Simulation summary

[DFT-PBEsol] EuPdCdCu (space group F-43m, #216): total magnetic moment per atom = 1.71 μB/atom
[vdW-DF-cx] Ta3PdSi4 (space group Pm, #6): electronic DOS in a window of about ±0.2 eV centered on the Fermi energy = 0.478 states/eV per atom
[DFT-PBEsol] TiV2NbO8 (space group Pm, #6): a-axis lattice constant = 5.852 Å, cell length b = 3.843 Å, length of lattice vector c = 8.759 Å, ρ = 3.125 g/cm3, mean nearest-neighbor separation = 1.843 Å, conventional unit cell angle β = 90.46 deg
[DFT-PBEsol] AuAlZr2O6 (space group Pmm2, #25), P = 5 GPa: calculated E_g^dir = 0.973 eV
[rev-vdW-DF2] Ge2VSbTe5 (space group P3m1, #156), -0.8% (0001) biaxial strain: V/N = 27.5 A^3/atom
[PET-OMat-S+D3(BJ) (machine-learned potential)] rutile TiO2 (space group P42/mnm): total energy with respect to the P42/nmc structure = -91.38 meV/atom
[DFT-PBEsol] SnSi3O8 (space group Fmm2, #42) (remark: without LO-TO splitting): top zone-centre optical mode = 1190 1/cm
[DFT-PBEsol] Fe6Ga2C (space group P4/mmm), -2.4% biaxial strain in the (100) plane: calculated band gap E_g = 0.00 eV
[DFT-r2SCAN] V2PBr (space group Amm2, #38): total magnetic moment per atom = 0.00 μB/atom
[DFT-r2SCAN] Cu2NiSn (space group Amm2, #38): V/N = 13.5 A^3/atom [lab value: Cu2NiSn (Fm-3m): volume 13.26 Å³/atom (diffraction)]
[DFT-PBE] PbSn4Se5 (space group I4/mmm, #139), uniaxial strain ε = +1.2% along [100]: length of lattice vector c = 30.44 Å, ρ = 6.303 g/cm3, mean nearest-neighbor separation = 3.013 Å, smallest first-neighbour distance of selenium = 2.995 Å, longest Se–neighbour distance in the first coordination sphere = 3.104 Å, strain averaged over the two transverse directions = -0.367 %
[SevenNet-0 (machine-learned potential)] Mo3Sn (space group P63/mmc): formation enthalpy = 0.03 eV atom⁻¹